Na2H6PtO6 (P-3): theory against experiment

Lattice constant c
- lab: 4.755 Å (diffraction)
- calculated, r²SCAN+D3(BJ): 4.544 Å
- calculated, HSE06+D3: 4.541 Å

Lattice constant a
- lab: 5.798 Å
- lab: 5.831 Å (diffraction)
- calculated, r²SCAN+D3(BJ): 5.758 Å
- calculated, HSE06+D3: 5.779 Å

Volume
- lab: 9.33 Å³/atom (diffraction)
- calculated, r²SCAN+D3(BJ): 8.7 Å³/atom
- calculated, rVV10: 9.033 Å³/atom
- calculated, HSE06+D3: 8.757 Å³/atom
- calculated, SCAN+rVV10: 8.476 Å³/atom
- calculated, r²SCAN+rVV10: 8.7 Å³/atom
- calculated, vdW-DF-cx: 8.761 Å³/atom
- calculated, MACE-MPA-0+D3(BJ) (machine-learned potential): 8.914 Å³/atom